Calculated properties

## L10 MgIn, +1% equibiaxial strain in (110)
AM05 results
calculated band gap Eg: 0.00 eV

## TiSi3C4 [P-4m2], +2.4% uniaxial strain along [001]
HSE results
calculated band gap Eg: 1.76 eV

## ordered SnS₁.₅Se₀.₅ [P3m1], +2% (0001) biaxial strain, out-of-plane dimension fixed
PBE0@PBE results
calculated band gap Eg: 2.31 eV

## Pb₂ZnO₃ [P4mm]
HSE06@PBE results
calculated band gap Eg: 2.49 eV

## GeBiSb₃Te₇ [P3m1], -3.6% (0001) biaxial strain, out-of-plane dimension fixed
rev-vdW-DF2 results
calculated band gap Eg: 0.00 eV

## YGaAlN₃ [Cm], uniaxial [001] strain of +1.5%, laterally clamped
HSE06@PBE results
calculated band gap Eg: 3.83 eV

## BiRuO₃ [R3c], +1.6% equibiaxial strain in (0001)
GGA-PBEsol results
calculated band gap Eg: 0.00 eV

## KLaTi₂O₆ [I4̄2m], using the KLaZr₂O₆ cell parameters
vdW-DF-cx results
calculated band gap Eg: 1.61 eV

## FeCo₂PdNi₄ [P4̄m2]
RPBE results
calculated band gap Eg: 0.00 eV

## Y₂In₃N₅ [I4/mmm]
rSCAN results
calculated band gap Eg: 0.94 eV

## RuCoSn2 [P6/mmm], on the lattice of FeCoSn2
GGA-PBEsol results
calculated band gap Eg: 0.00 eV

## Mo2Re2SSe7 [P3m1], at 2 GPa
LDA results
calculated band gap Eg: 0.00 eV

## CdSiN2 [R3m]
PBE0 results
calculated band gap Eg: 1.12 eV

## ordered Sn₀.₂₅Si₀.₂₅Ge₀.₅ [P3m1], P3m1 ordering, 33% unlike pairs
GGA-PBE results
calculated band gap Eg: 0.00 eV

## VNbCB [R3m], using the VNbCN cell parameters
GGA-PBE results
calculated band gap Eg: 0.00 eV

## aluminum monoxycarbide [P6̄m2], pressure: 6 GPa
GW (G0W0 from PBE) results
calculated band gap Eg: 3.48 eV

## Li2BaGa2 [I4/mmm]
SCAN results
calculated band gap Eg: 0.00 eV

## orthorhombic BaCl2 [Pnma]
HSE06@PBE results
calculated band gap Eg: 6.46 eV

## hafnium [Fm3̄m]
LDA results
calculated band gap Eg: 0.00 eV
expt.: Hf (P63/mmc): band gap 0 eV (a metal, no gap)

## BaAu₃Ga₄ [P4/mmm]
WC results
calculated band gap Eg: 0.00 eV

## CdMnTe₂ [I4̄2d]
RPBE results
calculated band gap Eg: 1.48 eV
expt.: CdMnTe2 (alloy, F-43m): band gap 2.2 eV (293 K, optical absorption edge)

## zinc-blende boron phosphide
GW (G0W0 from PBE) results
calculated band gap Eg: 1.93 eV
expt.: band gap 2.0 eV (zinc blende)

## TiSi₂C₃ [I4̄m2], +1% equibiaxial strain in (001)
GW (G0W0 from PBE) results
calculated band gap Eg: 1.34 eV

## sodium aurate [C2/m]
r2SCANh results
calculated band gap Eg: 2.45 eV

## In₃P₂As [Cm], Cm ordering, 39% unlike pairs
GW (G0W0 from PBE) results
calculated band gap Eg: 0.75 eV

## indium(III) iodide [P2₁/c], +3% equibiaxial strain in (001)
HSE06@PBE results
calculated band gap Eg: 3.08 eV
expt.: unstrained InI3 (P21/c): band gap 2.71 eV (powder, diffuse reflectance)

## CaZrO3 [P4mm]
GW (G0W0 from LDA) results
calculated band gap Eg: 5.27 eV

## Zn₃SSeTe [P3m1]
r²SCAN results
calculated band gap Eg: 0.78 eV

## matlockite-type SrFCl [P4/nmm], +3% uniaxial strain along [100]
GW (G0W0 from LDA) results
calculated band gap Eg: 8.95 eV

## ordered Mg₀.₂₅Cd₀.₅Zn₀.₂₅Te [Cm], -2% equibiaxial strain in (001)
GLLB-SC results
calculated band gap Eg: 1.88 eV

## W3HfSe5Te3 [Pm]
HSE results
calculated band gap Eg: 0.00 eV

## Ti₃Co₂Ni₂Si₅ [Pmm2], +3% equibiaxial strain in (001)
GGA-PBEsol results
calculated band gap Eg: 0.00 eV